{"compound": "PoSbBr", "space_group": "P3m1", "method": "TASK", "directional harmonic mean hole mass ⟨1/mh*⟩⁻¹ [m_0]": 0.263}
{"compound": "Rh3Pt4", "space_group": "Immm, No. 71", "system": "-2.4% uniaxial strain parallel to [001]", "method": "GGA-PBEsol", "density of electronic states g(E) within roughly 0.2 eV on either side of the Fermi level [states/eV per atom]": 1.721, "E_strained − E_unstrained [meV/atom]": 9.530, "uniaxial normal stress (compression negative) [GPa]": -9.368}
{"compound": "Zr2PdMn3Al2", "space_group": "P3m1", "method": "LDA", "density of electronic states g(E) within roughly 0.2 eV on either side of the Fermi level [states/eV per atom]": 1.129, "degree of spin polarisation around EF [%]": -33.90, "largest local spin magnetic moment μ_spin [Bohr magnetons]": 3.170}
{"compound": "hexagonal Gd2O3", "space_group": "P-3m1", "method": "rigid-ion Morse (force field)", "average volume per atom [Å³ per atom]": 14.9, "experiment": "Gd2O3 (Ia-3): volume = 15.70 Å³/atom (diffraction)"}
{"compound": "CrF5", "space_group": "C2/m, No. 12", "method": "HSE06+D3(BJ)", "computed Eg [eV]": 2.92}
{"compound": "MoB-type WB", "method": "r²SCAN+rVV10", "density of electronic states g(E) within roughly 0.2 eV on either side of the Fermi level [states/eV per atom]": 0.278}
{"compound": "KLiAuAs", "space_group": "R3m, No. 160", "method": "r²SCAN", "average volume per atom [Å³ per atom]": 25.1}
{"compound": "Li2TeI6", "space_group": "R-3, No. 148", "method": "PET-MAD-S 1.6+D3(BJ) (machine-learned potential)", "remark": "without LO-TO splitting", "ω_max(Γ) [cm-1]": 243}
{"compound": "LuMn2Sn2", "space_group": "I4/mmm, No. 139", "method": "HISS", "remark": "not the ground state", "magnetic moment per atom [μB/atom]": 0.00}
{"compound": "VRuCoNi", "space_group": "Pmmm", "system": "on the lattice of VRuCoPt", "method": "r²SCAN", "remark": "doubtful", "magnetic moment per atom [μB/atom]": 0.40}
{"compound": "Hf3FeNi2", "space_group": "P4/mmm", "method": "GGA-PBEsol", "density of electronic states g(E) within roughly 0.2 eV on either side of the Fermi level [states/eV per atom]": 0.809}
{"compound": "Cd2SnSeTe2", "space_group": "Immm, No. 71", "method": "GGA-PBEsol", "density ρ [g/cm^3]": 7.051, "mean nearest-neighbour (NN) spacing [Å]": 2.919, "cell parameter a [Å]": 4.239, "b [Å]": 5.916, "length of lattice vector c [Å]": 12.73, "avg. NN distance at the Cd site (6 neighbors) [Å]": 2.967}
{"compound": "MgLuCu2", "space_group": "P4/mmm", "method": "r²SCAN+D4", "density of electronic states g(E) within roughly 0.2 eV on either side of the Fermi level [states/eV per atom]": 0.459, "avg. Fermi velocity vF [10⁵ m/s]": 6.707, "ΔE (vs. Fm-3m phase) [meV/atom]": 40.99}
{"compound": "MnWP2", "space_group": "P63/mmc, No. 194", "method": "r²SCAN", "magnetic moment per atom [μB/atom]": 0.63}
{"compound": "C6H4Br2O2S", "space_group": "Pc", "system": "+1% biaxial strain in the (001) plane", "method": "rVV10", "remark": "doubtful", "directional harmonic mean hole mass ⟨1/mh*⟩⁻¹ [m_0]": 3.777}
{"compound": "K2CaPbBr6", "space_group": "Fm-3m", "method": "GGA-PBEsol", "formation energy per atom [eV per atom]": -1.64}
{"compound": "Zn2AlNO2", "space_group": "Cmc21, No. 36", "method": "SevenNet-0+D3(BJ) (machine-learned potential)", "Voigt–Reuss–Hill shear modulus [GPa]": 57.30, "polycrystalline Young's modulus (Hill) [GPa]": 152.6, "Poisson's ratio νH in the Hill approximation": 0.331, "isotropic aggregate VP [km/s]": 6.826, "transverse wave speed cT in a polycrystalline solid [km/s]": 3.430, "Debye temperature from elastic constants [K]": 506.2}
{"compound": "Pd2AuIn", "space_group": "P4/mmm", "method": "r²SCAN+rVV10", "computed Eg [eV]": 0.00}
{"compound": "Fr2PdF6", "space_group": "Fm-3m, No. 225", "method": "PET-MAD-S 1.6 (machine-learned potential)", "Voigt–Reuss–Hill shear modulus [GPa]": 17.47, "polycrystalline Young's modulus (Hill) [GPa]": 44.82, "stiffness matrix element C11 [GPa]": 50.76, "stiffness matrix element C12 [GPa]": 26.19, "stiffness matrix element C44 [GPa]": 22.12, "Poisson's ratio νH in the Hill approximation": 0.283}
{"compound": "CaAl2Sb", "space_group": "P4/mmm", "system": "on the lattice of CaIn2Sb", "method": "r²SCAN+SOC", "remark": "doubtful", "avg. Fermi velocity vF [10⁵ m/s]": 7.346}
{"compound": "Zr2OsSi2", "space_group": "C2/m, No. 12", "method": "MACE-MPA-0 (machine-learned potential)", "K0 [GPa]": 179}
{"compound": "Pd3Co4Ru", "space_group": "Cm", "method": "GGA-PBEsol", "average volume per atom [Å³ per atom]": 12.5}
{"compound": "CsNiRhCl6", "space_group": "P-31m", "system": "+1.5% shear strain between [11-20] and [1-100]", "method": "PBEsol+DMFT", "largest persistent d-electron local moment in the paramagnet [Bohr magnetons]": 1.822, "maximum equal-time d-shell moment [Bohr magnetons]": 1.867}
{"compound": "MoSn3S6Se2", "space_group": "C2/m", "system": "at 2 GPa", "method": "r²SCAN", "density of electronic states g(E) within roughly 0.4 eV on either side of the Fermi level [states/eV per atom]": 0.459}